With PET-OMat-S (machine-learned potential), we obtain for cubic perovskite CsCaF3 (space group Pm-3m) a volume of 19.2 Å³ per atom.
With DFT (LDA), we obtain for hexagonal Ga1 Sb1 Ti6 (space group P6̄m2) (under 7.5 GPa) a density of states within about 0.2 eV of the Fermi level of 0.974 states/eV per atom.
Calculations on Ga4Al4N3As5 (space group Pm) with MACE-MPA-0 (machine-learned potential) yield an energy of formation of -0.37 eV per atom.
With DFT-PBEsol, we obtain for trigonal Al1 As3 In2 (space group P3m1) a calculated smallest direct gap of 0.175 eV.
With LAK, we obtain for rhombohedral C3 Hf2 N1 Zr2 (space group R3̄m) (-2.4% (0001) biaxial strain) a calculated band gap of 0.00 eV.
With rVV10, we obtain for triclinic Co1 Cu1 H4 O4 (space group P1̄) (-1.6% strain applied along the [100] axis) a net moment of 0.40 μB per atom.
With PET-OMat-S (machine-learned potential), we obtain for Hf3P4 (space group I-43d) (remark: without LO-TO splitting) a top optical phonon of 320 cm⁻¹.
With PET-OMat-S (machine-learned potential), we obtain for trigonal Al6 As5 N1 (space group P3m1) (remark: without LO-TO splitting) a top optical phonon of 682 cm⁻¹.
Calculations on WTa3Si4 (space group Pmm2) with LAK yield a calculated band gap of 0.00 eV.
Calculations on MgCdZn4O6 (space group Cm) with SevenNet-l3i5 (machine-learned potential) yield a volume of 13.1 Å³ per atom.
With SevenNet-l3i5 (machine-learned potential), we obtain for tetragonal O4 Sb1 Sc1 (space group I4̄) (remark: without LO-TO splitting) a top optical phonon of 855 cm⁻¹.
With DFT-PBE, we obtain for V2CrCo6Ni3 (space group R-3m) a lattice constant a of 5.008 Å and a lattice constant c of 18.13 Å.
With PBE+D3(BJ), we obtain for trigonal Pt2 S7 Se1 Sn2 (space group P3m1) (-0.75% (0001) biaxial strain) a calculated band gap of 0.58 eV.
With B3LYP, we obtain for trigonal Ge2 Sc2 Se5 (space group P3̄m1) a calculated smallest direct gap of 1.795 eV.
With RPBE, we obtain for a 2D slab of Ge1 S1 Se1 (in the unit cell of SnSSe) (remark: doubtful) an ionization potential of 6.68 eV.
With DFT (LDA), we obtain for Ga4Al3Sb7 (space group R3m) a mean electron mass of 0.04 electron masses.
Calculations on tetragonal Ge5 Pb3 Sn2 (space group I4̄m2) with MACE-MPA-0 (machine-learned potential) yield an energy of formation of 0.17 eV per atom.
Calculations on trigonal Ge2 Si3 Sn1 (space group P3m1) (-0.5% (0001) biaxial strain) with DFT (r2SCAN) yield a strain normal to the (0001) plane of 0.203 %.
With SevenNet-l3i5 (machine-learned potential), we obtain for monoclinic In1 Pt1 Ru1 Sb1 (space group Cm) a lowest optical phonon at the zone centre (negative if imaginary) of 43.25 cm⁻¹.
Calculations on 4H-Ag (initial space group P63/mmc) with EAM (force field) yield an elastic Debye temperature of 242.6 K. In the lab, Ag (Fm-3m) shows a Debye temperature of 225 K (compiled low-temperature limit).
With DFT-PBE, we obtain for tetragonal Ba1 O6 Sr1 Zr2 (space group P4/mmm) a volume of 15.0 Å³ per atom.
Calculations on cubic Ta1 Zn2 (space group Fd3̄m) (-1% strain applied along the [111] axis) with PET-OMat-S (machine-learned potential) yield a volume of 14.9 Å³ per atom.
Calculations on Ta4WVC6 (space group P3m1) (on the lattice of Ta4WZrC6) with DFT-PBEsol yield a calculated band gap of 0.00 eV.
Calculations on tetragonal ordered W₀.₈₇₅Mo₀.₁₂₅ (space group P4̄m2) with PET-OMat-S (machine-learned potential) yield a volume of 16.4 Å³ per atom.
Calculations on tetragonal O6 S1 W1 (space group P4mm) with DFT (LDA) yield a calculated smallest direct gap of 1.390 eV.
Calculations on trigonal In4 S1 Se2 Te1 (space group P3m1) with PBE+D3(BJ) yield a mean distance to the nearest neighbour of 2.680 Å, a lattice constant a of 4.073 Å, a lattice constant c of 16.64 Å and a mean distance from the In site to its 4 nearest neighbours of 2.711 Å.
Calculations on hexagonal Hf2 N2 S1 (space group P6₃/mmc) with DFT-PBEsol yield a hole mass (harmonic mean over directions) of 0.423 m_e.
With PET-OMat-S (machine-learned potential), we obtain for hexagonal Al1 B1 Bi1 Pd6 (space group P6̄) an elastic constant C44 of 48.44 GPa, a Poisson's ratio (Hill average) of 0.396, a longitudinal speed of sound in a polycrystal of 4.053 km/s, a transverse speed of sound in a polycrystal of 1.680 km/s and an elastic Debye temperature of 227.7 K.
Calculations on rutile-type CaCl₂ with HSE06@PBE yield a calculated smallest direct gap of 6.888 eV. In experiments on CaCl2 (Pnnm), the band gap is 10.5 eV (single crystal, XPS and quantum yield).
Calculations on perovskite KNiF₃ (+1.5% biaxial strain in (001), no Poisson relaxation) with MACE-MPA-0 (machine-learned potential) (remark: not the ground state) yield a lowest optical phonon at the zone centre (negative if imaginary) of 120.3 cm⁻¹.
Calculations on rhombohedral Al1 Mg1 O4 Sc1 (space group R3m) (+1.6% [112̄0] uniaxial strain, lateral dimensions fixed) with DFT-PBEsol yield a calculated band gap of 4.12 eV.
Calculations on LiNbNCl (space group P-6m2) (at 3 GPa) with PET-OMat-S (machine-learned potential) yield a volume of 13.0 Å³ per atom.